Calculated properties

Heusler Ni₂FeSn | r2SCAN meta-GGA | B0: 168 GPa
β-Ti₆Sn₅ | r2SCAN meta-GGA | calculated band gap: 0.0 eV [measured: band gap = 0 eV (a metal, no gap)]
CsRb2I2 (P-3m1), (01-12) surface | r²SCAN+rVV10 | workfunction: 1.9 eV
HfInGa2 (I4/mmm) | r2SCAN meta-GGA | ρ_calc: 9.62 g cm⁻³ | cohesive energy of the solid: 3.85 eV per atom | D(EF): 0.304 per eV per atom
Ta₅Ge (P3̄) | r2SCAN meta-GGA | calculated band gap: 0.0 eV
YMgIr₂BeZn (Cm) | r2SCAN meta-GGA | B0: 143 GPa
BiTa2S7 (Pm) | r²SCAN+rVV10 | E_form: -0.8 eV per atom
LiMnAs (P4/nmm) | r2SCAN meta-GGA | B0: 43 GPa